Simulation summary

We ran r2SCAN+D3(BJ) on CaAuAs (P-6m2, #187) (uniaxially strained by +2.4% along [1-100]) and found that its DOS within ~0.2 eV of EF is 0.225 states/eV per atom and its mean Fermi velocity ⟨vF⟩ is 4.316 10⁵ m/s.
We ran optPBE-vdW on NbVRu4Zn2 (P4/mmm) and found that its DOS within ~0.2 eV of EF is 0.641 states/eV per atom.
When Mg2RuCu (P4/mmm, #123) ((110) in-plane biaxial strain of +2%) is calculated with r2SCAN-L, the DOS within ~0.2 eV of EF is 0.470 states/eV per atom, the mean Fermi velocity ⟨vF⟩ is 4.343 10⁵ m/s, the E_strain is 6.346 meV/atom and the average in-plane stress (σxx + σyy)/2 (tensile > 0) is 3.353 GPa.
We ran PBEsol+U+SOC on GdVO3 (Pm-3m) (on the lattice of PrVO3) and found that its DOS within ~0.2 eV of EF is 0.536 states/eV per atom and its maximum absolute local orbital moment is 0.009 μB.
We ran DFT-HSE06 on Mg4Au3In (R-3m, #166) and found that its DOS within ~0.2 eV of EF is 0.231 states/eV per atom.
We ran LDA (VWN) on ZrZnPbAl (Pmmm) (-0.8% biaxial strain in the (001) plane) and found that its DOS within ~0.2 eV of EF is 0.452 states/eV per atom.
When ZrNi2Si2 (I4/mmm, #139) (+2% biaxial strain in (001), no Poisson relaxation) is calculated with vdW-DF, the DOS within ~0.2 eV of EF is 0.568 states/eV per atom.
We ran MS-B86bl on Ni (R-3m) and found that its DOS within ~0.2 eV of EF is 0.930 states/eV per atom, its mean Fermi velocity ⟨vF⟩ is 3.347 10⁵ m/s, its spin polarization near the Fermi level is -66.46 % and its maximum site-projected spin moment is 0.809 μB. When Ni (Fm-3m) is measured, the ordered moment is 0.62 μB (for Ni, neutron scattering).
When CaPdPO6 (P312, #149) ((0001) in-plane biaxial strain of -2.4%) is calculated with TM (remark: doubtful: the average over energy may be far from the value at the Fermi level itself, and can even change the other way), the DOS within ~0.2 eV of EF is 0.672 states/eV per atom.
We ran DFT-HSE06 on NbMnPd6 (P4/mmm, #123) and found that its DOS within ~0.2 eV of EF is 0.172 states/eV per atom, its spin polarization near the Fermi level is 10.03 % and its maximum site-projected spin moment is 4.555 μB.
We ran DFT-PBEsol on V7Cr (I4/mmm, #139) and found that its DOS within ~0.2 eV of EF is 1.557 states/eV per atom.
We ran DFT-HSE06 on Ca2Au4AgSn3 (P-4m2, #115) (in the Sr2Au4AgSn3 lattice) and found that its DOS within ~0.2 eV of EF is 0.298 states/eV per atom.
When Ta2V3W (R-3m, #166) ((11-20) in-plane biaxial strain of +1%) is calculated with DFT-r2SCAN (remark: doubtful: the average over energy may be far from the value at the Fermi level itself, and can even change the other way), the DOS within ~0.2 eV of EF is 0.503 states/eV per atom.
We ran DFT-r2SCAN on CoAl5 (P4/mmm) and found that its DOS within ~0.2 eV of EF is 0.372 states/eV per atom, its Hill shear modulus is 65.55 GPa, its polycrystalline Young's modulus (Hill) is 164.8 GPa, its second-order elastic constant C11 is 254.9 GPa, its second-order elastic constant C12 is 43.24 GPa and its second-order elastic constant C13 is 59.39 GPa.
We ran r2SCAN+SOC on Ti2Sn (P63/mmc) (remark: doubtful: the average over energy may be far from the value at the Fermi level itself, and can even change the other way) and found that its DOS within ~0.2 eV of EF is 0.470 states/eV per atom.
When Cu5Ge (R32, #155) is calculated with vdW-DF3-opt2, the DOS within ~0.2 eV of EF is 0.276 states/eV per atom.
When ScIr2In (Fm-3m, #225) is calculated with LDA (VWN), the DOS within ~0.2 eV of EF is 0.244 states/eV per atom and the mean Fermi velocity ⟨vF⟩ is 3.862 10⁵ m/s.
When Ba2AgIn4Al3 (P-4m2, #115) is calculated with DFT (LDA) (remark: doubtful), the DOS within ~0.2 eV of EF is 0.348 states/eV per atom.
We ran BEEF-vdW on MoTa2Se4 (C2/m, #12) and found that its DOS within ~0.2 eV of EF is 0.560 states/eV per atom.
When MgCePt2P2 (P-3m1, #164) is calculated with DFT (LDA), the DOS within ~0.2 eV of EF is 1.337 states/eV per atom.
When cubic LuCu5 is calculated with r2SCAN-L, the DOS within ~0.2 eV of EF is 0.569 states/eV per atom.
We ran rSCAN on Al4BN4P (R3m, #160) and found that its DOS within ~0.2 eV of EF is 0.126 states/eV per atom.
We ran vdW-DF3-opt2 on CaPdS2O (Cmcm) (on the lattice of SrPdS2O) and found that its DOS within ~0.2 eV of EF is 0.460 states/eV per atom.
We ran r2SCAN+D3(BJ) on Ga2NP (Pmma, #51) (remark: doubtful: the cells may differ in a second way, such as a distortion that only some of them made, so their differences needn't come from the stated change) and found that its DOS within ~0.2 eV of EF is 0.056 states/eV per atom.